{"compound": "Ga5PSb4", "space_group": "Imm2", "method": "MACE-MPA-0 (machine-learned potential)", "volume per atom [A^3/atom]": 27.7}
{"compound": "MnFePt2", "space_group": "Pmmm", "method": "DFT (PBE)", "remark": "not the ground state", "volume per atom [A^3/atom]": 14.5}
{"compound": "TiCo₆Ge₃Si₃", "space_group": "P3m1", "system": "-1% equibiaxial strain in (0001)", "method": "DFT (PBEsol)", "volume per atom [A^3/atom]": 11.8}
{"compound": "Mn₃Co₃Al₂N₂", "space_group": "Pmmm", "method": "MACE-MPA-0 (machine-learned potential)", "volume per atom [A^3/atom]": 10.7}
{"compound": "BiFeO3", "space_group": "R3c", "system": "no spin", "experiment": "BiFeO3 (R3c): volume = 12.46 Å³/atom (298 K, diffraction)", "method": "DFT (PBEsol)", "volume per atom [A^3/atom]": 10.8}
{"compound": "Cu₂MnSnSe₄", "space_group": "Pmm2", "method": "DFT (PBE)", "volume per atom [A^3/atom]": 24.3}
{"compound": "Mg₄CuBi₂Sb₃", "space_group": "Pm", "method": "DFT (PBE)", "volume per atom [A^3/atom]": 30.0}
{"compound": "SrNi₂GaSi", "space_group": "I4mm", "method": "PET-OMat-S (machine-learned potential)", "volume per atom [A^3/atom]": 17.6}
{"compound": "Ce₂MnN₂Cl₂", "space_group": "I4/mmm", "method": "MACE-MPA-0 (machine-learned potential)", "volume per atom [A^3/atom]": 17.3}
{"compound": "beta-Li2SO4", "space_group": "P21/c", "system": "-1% uniaxial strain along [010]", "experiment": "unstrained Li2SO4 (P21/c): volume = 11.70 Å³/atom (diffraction)", "method": "SevenNet-l3i5 (machine-learned potential)", "volume per atom [A^3/atom]": 12.3}
{"compound": "T′-La₂CuO₄", "experiment": "La2CuO4 (Cmce): volume = 13.58 Å³/atom (diffraction)", "method": "DFT (PBEsol)", "volume per atom [A^3/atom]": 14.0}
{"compound": "Re₂CoSi", "space_group": "F4̄3m", "method": "DFT (PBE)", "volume per atom [A^3/atom]": 13.4}